formula; symmetry; system; theory; atomic volume [Å³ per atom]; experiment
ordered Sn0.25Si0.75; P3m1; at 2 gigapascals; r2SCAN; 22.9; -
Pd4Se; P-421c; biaxially strained by -2% in the (001) plane; r2SCAN; 15.7; -
NbSeS4; C2/c; -; r²SCAN+D3(BJ); 22.8; -
RbZn4P2Bi; R-3m; -; SOGGA; 22.5; -
NaAuF2; P63/mmc; -; r²SCAN+rVV10; 12.8; -
wurtzite AlN; P63mc; -; HSE06; 10.4; volume 10.43 Å³/atom (diffraction)
ordered NiGa0.5Al0.5; Fm-3m; -; LDA; 11.4; -
NaInGa2S4; I4/m; -; HISS; 23.6; -